−2%-strained Pt/Os(0001) surface at 10000 Pa and 250 °C / VASP (RPBE) (remark: counted from water less hydrogen) / energy of O*: 1.88 eV
hexagonal Al3Ru (P6_3/mmc), interstitial He atom (He_i) / r²SCAN / binding energy (BE) of one additional He atom: -1.77 eV / effective volume of one added helium atom: 3.6 Å^3 / change in total magnetic moment of the cell on adding one He atom: 0.00 μB
Hf3Cu3Sn3Sb (R3c), (32-51) surface / r²SCAN / specific surface energy: 1.21 J/m2
(3 3 1)-oriented zinc-blende AlN surface / r2SCAN+rVV10 (remark: may be polar) / specific surface energy: 3.50 J/m2
tetragonal Cu2MgLa2 (P4/mbm) / r²SCAN / formation energy from the elements: -0.18 eV/atom
(10-10)-oriented hexagonal Tl3La5 surface (P6_3/mcm) / GGA-PBE / specific surface energy: 0.74 J/m2
PbTi2O6 (P-31m) / r2SCAN+rVV10 / volume per atom: 11.3 Å3/atom
tetragonal Co2ThSi2 (I4/mmm) / r²SCAN / site magnetic moment (max.): 0.82 μB / net magnetization: 0.22 T / magnitude of the spin polarization at the Fermi level: 12 %
Mo12Al3Si (Pmmm) / r²SCAN / formation energy from the elements: -0.28 eV/atom
Cu4TeI2 (R3m), no spin / HSE06+D3 / volume per atom: 22.3 Å3/atom
orthorhombic BiSb3Se6 (Pmn2_1) / r2SCAN+rVV10 / ρ: 6.24 g/cm³ / signed distance to the hull of all other phases (positive above): 5 meV/atom / cohesive energy per atom: 3.04 eV/atom
rhombohedral Gd3O4I (R-3m) / BEEF-vdW, with faces that a learned potential relaxed and DFT didn't / energy of formation of a 5 nm nanocrystal based on surface slabs optimised with an ML potential instead of DFT: -3.027 eV/atom
orthorhombic CaNaAs (Pnma) / an optimally tuned hybrid (PBE-based, with a spin-orbit correction) / calculated smallest vertical gap minus fundamental gap at the optimally tuned hybrid level: 0.00 eV
H in Al with 2500 ppm Sc at 150 °C / GGA-PBE / diffusion barrier: 0.152 eV / trap binding energy: 0.223 eV
(1 0 0)-oriented orthorhombic TlBF6 surface (Pnma) / r2SCAN+rVV10 / IE (semilocal DFT): 10.44 eV / depth of the conduction band minimum below the vacuum level in semilocal DFT: 6.85 eV
1.4-micron InP layer with 2E16/cm³ doping / golden-rule ionisation rates on PBE orbitals with energies matched to HSE06 / electron ionisation threshold energy: 3.56 eV
zinc-blende AlAs (F-43m) / HSE06+D3 / calculated bandgap: 2.04 eV; vs observed: band gap = 2.16 eV
HfO2: monoclinic HfO2 with 2 Ti and 2 H added, and 2 Hf removed, structure ecdf39 / r²SCAN / ΔE vs. initial structure: -1.28 eV
RbAcS2 (R-3m) / HSE / calculated bandgap: 3.77 eV
rhombohedral Ba3NaSbO6 (R-3c) / a learned potential, harmonic, on a structure that the potential relaxed and DFT didn't / lowest Γ-point optical phonon frequency from a machine-learned potential (negative if imaginary): 84 cm^-1 / highest zone-centre mode wavenumber from an ML force field neglecting LO/TO splitting: 623 cm^-1 / MLIP-predicted frequency of the softest cell-doubling mode (negative for an unstable mode): 62 cm^-1 / most negative phonon frequency (MLIP, 0 if no imaginary modes): 0 cm^-1 / highest phonon wavenumber calculated with a machine-learning force field: 635 cm^-1 / ⟨ω_ph⟩ (ML potential): 278 cm^-1
ThGa3N (P4/nmm) / r²SCAN / magnetic moment: 0.00 μB per atom
alpha-CsCl / r²SCAN / high-frequency dielectric constant ε_∞ (r2SCAN): 2.77; vs observed: electronic permittivity = 2.69
CoNi2Ga3 (P-3m1) / r²SCAN / volume per atom: 12.0 Å3/atom
(0001)-oriented rhombohedral Ir3La2Li surface (R-3m) / GGA-PBE / specific surface energy: 1.09 J/m2